| Formula | Space group | Case | Method | Remark | Result | expt. |
|---|---|---|---|---|---|---|
| Ga7AlAs8 | Pm | neutral As-on-Ga antisite (site 5 of 5), 32-atom cell | HSE06@PBE | - | computed widest gap in the density of states around EF 0.611 eV; computed HOMO-LUMO gap 0.611 eV | - |
| Zn2CdSSe2 | Cm | - | Stillinger-Weber (force field) | without LO-TO splitting | highest optical phonon frequency at Γ 432 cm⁻¹ | - |
| ordered Hf0.5Ti0.5Si (010) | Pmn21 | 19.9 Å film | DFT-PBEsol | - | mean density of states in a window of roughly ±0.2 eV centred on EF 0.456 states/eV per atom | - |
| ST12 germanium | - | P_Ge (site 1 of 2), 1 in 24 | DFT-r2SCAN | - | computed widest gap in the density of states around EF 0.407 eV; computed HOMO-LUMO gap 0.000 eV | - |
| ordered Al0.5Ga0.5N (11-20) | P3m1 | 7.9 Å film | HSE06@PBE | - | computed direct band gap 3.267 eV | - |
| NiPtFe2 | Pmmm | - | DFT-PBE | - | net magnetization 1.66 μ_B/atom | - |
| Cd2Zn2S3Te | P3m1 | - | Stillinger-Weber (force field) | - | frequency of the lowest Γ-point optical mode (negative values denote imaginary frequencies) 48.97 cm⁻¹ | - |
| WMoSe4 | Pmmn | sheet, 2 layers | PBE+D3(BJ) | - | computed bandgap energy 1.16 eV | Mo0.5W0.5Se2 (monolayer, P63/mmc): optical gap 1.57 eV (monolayer, 300 K, photoluminescence) |